Calculated properties

1. PtIn2GeO6 (space group #146), +3.6% uniaxial strain parallel to [0001]: HISS+SOC computed band gap 1.16 eV
2. Mg2Zr2PdPtIn2 (space group #115): PBEsol+DMFT computed band gap 0.00 eV
3. NaCrSe2 (space group P-3m1): HSE06 computed band gap 1.52 eV
4. TlHgF3 (space group #221): HSE06 (remark: doubtful: two programs disagree under PBEsol) computed band gap 3.21 eV
5. TaCoCu2Al4 (space group #123): LDA computed band gap 0.00 eV
6. Pd3AuSn2Sb6 (space group #148): r2SCAN computed band gap 0.00 eV
7. La2AsSe (space group #123): HSE06 computed band gap 0.00 eV
8. Pt2Si (space group #139): r2SCAN+D3(BJ)-ATM+SOC computed band gap 0.00 eV
9. NbCrN (space group #129): PBEsol computed band gap 0.00 eV
10. MoP2 (space group #12): r2SCAN+SOC computed band gap 0.00 eV [observed: MoP2 (orthorhombic Cmc21): band gap = 0 eV (metallic, no gap)]
11. PtFe5 (space group C2/m), spins ferromagnetic: HSE06 computed band gap 0.00 eV
12. W2MoVTe8 (space group P3m1): rev-vdW-DF2 computed band gap 0.00 eV